Calculated properties

* Ba5Mg (C2/m): r²SCAN mean atomic volume 57.9 Å³/atom
* Ga4AlN2P3 (R3m): PET-OMAD-S (machine-learned potential) mean atomic volume 16.4 Å³/atom
* Ba2CuSi2O7 (P-421m): MACE-MPA-0 (machine-learned potential) mean atomic volume 15.8 Å³/atom; vs experiment: volume 15.19 Å³/atom (diffraction)
* ZrRuCoAl (Imm2): vdW-DF3-opt1 mean atomic volume 14.4 Å³/atom
* Ti4FeRu3Al8 (P-43m): vdW-DF2 mean atomic volume 14.9 Å³/atom
* Ba4Sr2AlGaO2 (I4/mmm): HISS mean atomic volume 30.7 Å³/atom
* Cu2InSe2S (Cc): GGA-PBEsol mean atomic volume 21.3 Å³/atom
* TaRh (P4/mmm): PET-OMAD-S (machine-learned potential) mean atomic volume 15.4 Å³/atom
* FeNi4 (I4/m): GGA-PBEsol mean atomic volume 10.5 Å³/atom
* La3Pt2CuIn3 (P-62m): HSE mean atomic volume 23.8 Å³/atom
* Ni4Au3Al (Fmmm): r²SCAN mean atomic volume 13.4 Å³/atom
* LaAlO3 (P21/m): GGA-PBEsol mean atomic volume 13.9 Å³/atom; vs experiment: LaAlO3 (Pm-3m): volume 11.08 Å³/atom (diffraction)
* MnFe4 (P-1): GGA-PBEsol mean atomic volume 10.8 Å³/atom
* Ni4Bi2Sb2As3P (P1): GGA-PBEsol mean atomic volume 17.9 Å³/atom
* Y3Au5 (P-62m): r²SCAN mean atomic volume 22.1 Å³/atom
* RbCdInBr6 (P312): MACE-MPA-0+D3(BJ) (machine-learned potential) mean atomic volume 35.6 Å³/atom
* Sb2Te3 (P-3m1): rev-vdW-DF2 mean atomic volume 33.5 Å³/atom; vs experiment: Sb2Te3 (R-3m): volume 31.97 Å³/atom (302 K, diffraction)
* YPt2Ga (P63/mmc): SevenNet-l3i5 (machine-learned potential) mean atomic volume 19.1 Å³/atom
* Sr2Au2PAs (P-6m2): MACE-MPA-0 (machine-learned potential) mean atomic volume 24.4 Å³/atom
* V3W (Cmcm): GGA-PBEsol mean atomic volume 13.7 Å³/atom
* Sc4PtCu2Ga (R-3m): GGA-PBEsol mean atomic volume 17.1 Å³/atom
* Rb2ZrCl4Br2 (C2/m): r2SCAN+SOC mean atomic volume 31.5 Å³/atom
* TiV2 (P63/mmc): r2SCAN+D3(BJ) mean atomic volume 14.4 Å³/atom
* ScPt2Si (Cmcm): PET-OMAD-S (machine-learned potential) mean atomic volume 15.6 Å³/atom
* Cu2Bi2HfO4SeS (Cmcm): SevenNet-l3i5 (machine-learned potential) mean atomic volume 15.0 Å³/atom
* CsK2Br3 (P-3m1): PET-MAD-S 1.6 (machine-learned potential) mean atomic volume 39.9 Å³/atom
* MgTa2S4 (Pnnm): r²SCAN mean atomic volume 17.9 Å³/atom
* MgHfAs2 (R-3m): GGA-PBEsol mean atomic volume 20.1 Å³/atom
* ZrSe (I41md): r²SCAN mean atomic volume 20.1 Å³/atom
* LaCrCl6 (Fm-3m): HSE mean atomic volume 33.5 Å³/atom
* Te2AsPS (C2/m): SCAN+rVV10 mean atomic volume 24.5 Å³/atom
* TaV3N3 (C2/m): r²SCAN mean atomic volume 10.1 Å³/atom